Calculated properties

- monoclinic PtCa2Si (P21/m): vdW-DF3-opt1 formation energy per atom -0.81 eV atom⁻¹
- HfNb2Si2 (P4/mbm), (101) surface, 10.8 Å film: r2SCAN electron work function 3.68 eV
- CrB-type YGe(110) surface, slab thickness = 15.8 Å: PBEsol surface energy σ 1.69 J/m^2
- hexagonal CuYP(11-20) surface (P-6m2), slab thickness = 9.7 Å: LDA electron work function 3.98 eV
- tetragonal Ga5InAs6 (P-4m2), Zn_{Ga} (site 3 of 3), substituted fraction x = 1/20: r2SCAN energy of substitution 0.68 eV
- monoclinic AlVO3(100) surface (P21/m), slab thickness = 4.9 Å: HISS (remark: not the ground state) largest local spin magnetic moment μ_spin 1.489 μ_B
- Rh3Pt7 (C2/m): HSE06 DOS within ~0.2 eV of EF 1.285 states/eV per atom
- tetragonal CaCl2 (calcium chloride) (P42/mnm): mBEEF (remark: doubtful: it includes the strain energy of another functional's geometry) formation energy per atom -2.74 eV atom⁻¹ [measured: CaCl2 (Pnnm): formation enthalpy -795.7 kJ/mol (298 K, experimental value from the JANAF tables)]
- Sb6S2Se2Te5 (C2/m), sheet, 1 layer: HSE06+D3(BJ) theoretical min. direct gap 1.137 eV
- hexagonal In2PdIrMg4 (P-6m2): PBEsol V/N 19.3 A^3/atom
- B20 RuGe (P213): HSE06 theoretical largest spacing between adjacent energy levels near the Fermi level 0.646 eV, theoretical highest occupied to lowest unoccupied eigenvalue gap 0.646 eV [measured: band gap 0.15 eV (B20 cubic, ceramic, electrical resistivity)]
- LaNi3Zn2 (P6/mmm): HSE06 DOS within ~0.4 eV of EF 0.358 states/eV per atom